Computed values

Compound & Symmetry & System & Method & Remark & Volume [Å³/atom] & lab value \\
\hline
CaF2-type CoSi$_2$ & - & - & rSCAN & - & 12 & volume 12.87 Å³/atom (diffraction) \\
Cd$_3$Mg$_4$S$_4$Se$_3$ & R3m & +2.4% biaxial strain in the (11-20) plane & PBEsol & - & 26 & - \\
LaIr$_5$ & P6/mmm & - & PBEsol & - & 18 & volume 17.68 Å³/atom (diffraction) \\
cuprite (Cu$_2$O) & - & - & rSCAN & - & 13 & volume 12.96 Å³/atom (diffraction) \\
TiO$_2$ & P3$_1$21 & +1% biaxial strain in the (0001) plane & PBEsol & - & 20 & unstrained TiO2 (P42/mnm): volume 10.40 Å³/atom (diffraction) \\
ZrWS2 & Pmm2 & - & GFN1-xTB (tight binding) & doubtful: it relaxed to a cell whose proportions differ from the given one's by over 8% & 18 & - \\
NaLiMg2F6 & Amm2 & +1% biaxial strain in the (100) plane & PBEsol+D3 & - & 11 & - \\
TaNbCo$_3$Ga & P-6m2 & -0.8% uniaxial strain along [0001] & PET-OMat-S (machine-learned potential) & - & 13 & - \\
Ti2Si3C5 & P3m1 & +2.4% uniaxial strain along [1-100] & PBE & - & 12 & - \\
Ga3AlO6 & Cm & +1% uniaxial strain along [010] & PBEsol & - & 10 & - \\
ordered Ge$_{0.6}$Si$_{0.4}$ & R-3m & - & r2SCAN & - & 22 & - \\
Ca$_2$BiNbO$_6$ & Pmm2 & - & rVV10 & - & 17 & - \\
FeNi$_2$ & I4/mmm & - & r2SCAN & - & 11 & - \\
Al2LuYO6 & I-42m, #121 & - & LDA & - & 10 & - \\
GaAlC & F-43m & - & PBE+D3 & - & 14 & - \\
ordered Ba$_{0.5}$Sr$_{0.5}$HfO$_3$ & R3m & - & LDA & - & 14 & - \\